Simulation summary

At the B3PW91 level, Ruddlesden–Popper O₇Sr₃Ti₂ (I4/mmm) shows a theoretical largest Eg near the Fermi energy of 3.666 eV and a theoretical energy gap between occupied and unoccupied states of 3.666 eV. Experiment gives O7Sr3Ti2 (I4/mmm) a band gap of 3.22 eV (powder, photoelectrochemical photocurrent spectrum).
According to DFT-LDA, neutral Co_Nb in Co₇Nb (Fm-3m) (32-atom simulation cell, Nb-rich chemical potentials) (remark: doubtful: it includes the strain energy of another functional's geometry) has a formation energy of 0.74 eV.
At the DD-RSH-CAM level, Zr_Mo in tetragonal barium molybdate (1 out of 4) (remark: doubtful) shows a theoretical largest Eg near the Fermi energy of 4.630 eV. When undoped BaMoO4 (scheelite, I41/a) is measured, the optical gap is 4.3 eV (powder, solid-state synthesis at 900 C, crystallite size 154 nm, UV-Vis absorption).
According to Stillinger-Weber (force field), STe₅Zn₆ (P31m) has a bulk modulus B of 66 GPa.
According to hybrid DFT (HSE06), Sn_Ga in CGaHf₂ (R3m) (1 out of 7) has an average DOS within approximately ±0.4 eV of the Fermi level of 0.261 states/eV per atom.
According to HSE12s, GeSc₂Te (R-3m) has an average DOS within approximately ±0.4 eV of the Fermi level of 0.120 states/eV per atom.
At the MACE-MPA-0 (machine-learned potential) level, the (100) surface of UIr2Si2 (P4/nmm) (4.1 Å film) (remark: not the ground state) shows a surface formation energy of 1.61 J/m2.
According to r²SCAN+rVV10, S₂SbTe₃Y₆ (C2/m) has a ΔEf of -1.81 eV atom⁻¹.